First-principles data

Task: estimate the PBEsol result for Pt2Cu2AsPS4 (Cm) (at 12 GPa).
Answer: atomic volume 15.5 A^3/atom

Task: estimate the r2SCAN result for BaAu2AlGe (F222).
Answer: atomic volume 23.1 A^3/atom

Q: What does HSE06 give for ZnHgS₂ (Pmn2₁)?
A: The atomic volume is 23.9 A^3/atom.

Q: What does r2SCAN give for Cu₂InGaTe₂Se₂ (P1)?
A: The atomic volume is 25.9 A^3/atom.

Task: estimate the r²SCAN+SOC result for CaAu₂Si₂ (I4/mmm).
Answer: atomic volume 18.7 A^3/atom
Experimentally, it has a volume of 18.70 Å³/atom (diffraction).

Q: What does r²SCAN+D3(BJ)-ATM give for VRhZn (P4/nmm) (biaxial ε∥ = -2%, (001) plane)?
A: The atomic volume is 13.1 A^3/atom.

Q: What does SG4 give for La₂YRu₃Si₆ (C2/m)?
A: The atomic volume is 18.3 A^3/atom.

Task: estimate the HSE12s result for PtPd2 (P-3m1).
Answer: atomic volume 14.9 A^3/atom

Q: What does MACE-MPA-0 (machine-learned potential) give for SrBePH (P3m1)?
A: The atomic volume is 15.4 A^3/atom.

Q: What does PET-MAD-S 1.6 (machine-learned potential) give for hexagonal WO₃ (P6/mmm)?
A: The atomic volume is 14.9 A^3/atom.
Measurements on it find a volume of 14.99 Å³/atom (diffraction).

Task: estimate the r2SCAN result for elpasolite K₂LiAlH₆ (biaxial ε∥ = +0.8%, (001) plane).
Answer: atomic volume 11.9 A^3/atom

Q: What does r2SCAN give for TaMo2Pt (Ama2)?
A: The atomic volume is 16.1 A^3/atom.

Q: What does PBEsol+D3(BJ) give for Ba₃SnS₄ (Pmm2) (at 4 GPa)?
A: The atomic volume is 25.6 A^3/atom.

Task: estimate the vdW-DF result for MgTaVO₂F₈ (Cm).
Answer: atomic volume 15.2 A^3/atom

Task: estimate the HSEsol+SOC result for InAu2Sb (Pm) (+1.5% uniaxial strain along [010]) (remark: doubtful: it relaxed to a cell whose proportions differ from the given one's by over 8%).
Answer: atomic volume 21.0 A^3/atom

Task: estimate the r2SCAN result for LiCaP (P4/nmm).
Answer: atomic volume 19.2 A^3/atom

Q: What does PET-OMAD-S (machine-learned potential) give for CaTl₂Te₄ (Cccm)?
A: The atomic volume is 33.2 A^3/atom.

Q: What does MACE-MPA-0 (machine-learned potential) give for Ta2MoWC2 (P3m1)?
A: The atomic volume is 13.2 A^3/atom.

Task: estimate the OFR2 result for In₄AlSb₅ (R3m).
Answer: atomic volume 33.2 A^3/atom

Task: estimate the HSE06 result for BaZnO2 (Cmcm) (+1% biaxial strain in the (010) plane).
Answer: atomic volume 15.7 A^3/atom
In experiments on unstrained BaZnO2 (P3121), the volume is 17.00 Å³/atom (diffraction).

Task: estimate the mBEEF result for HfCuIn (P63mc).
Answer: atomic volume 18.2 A^3/atom

Q: What does LDA give for InGa₂AlSb₄ (I4̄)?
A: The atomic volume is 29.3 A^3/atom.

Task: estimate the HSE06 result for BaSrCu₂Si₂ (P3̄m1).
Answer: atomic volume 24.3 A^3/atom

Q: What does r²SCAN+D3(BJ) give for trigonal K₂SiH₆?
A: The atomic volume is 11.8 A^3/atom.

Q: What does r2SCAN give for CdSnS₂ (P4/mmm)?
A: The atomic volume is 22.2 A^3/atom.

Q: What does r2SCAN give for TaNbSb₂O₁₀ (Amm2)?
A: The atomic volume is 16.8 A^3/atom.

Q: What does r²SCAN+rVV10 give for YAl₃Si₂O₁₀ (Pnn2)?
A: The atomic volume is 11.9 A^3/atom.

Task: estimate the PET-OMAD-S (machine-learned potential) result for AlPS₄ (I4̄).
Answer: atomic volume 22.0 A^3/atom
Measurements on AlPS4 (P222) find a volume of 23.99 Å³/atom (diffraction).

Task: estimate the r2SCAN result for Ge₆SiC (R3m) (+0.5% axial strain in the [0001] direction).
Answer: atomic volume 19.8 A^3/atom

Task: estimate the BEEF-vdW result for Mo₂Ru₄AgAl (R3̄m).
Answer: atomic volume 14.9 A^3/atom

Q: What does PBEsol give for In₃AlP₃As (Pmm2)?
A: The atomic volume is 24.7 A^3/atom.

Q: What does HSE06+D3 give for CdI2-type SiS₂ (P3̄m1)?
A: The atomic volume is 18.3 A^3/atom.
As measured, SiS2 (I-42d) has a volume of 21.34 Å³/atom (diffraction).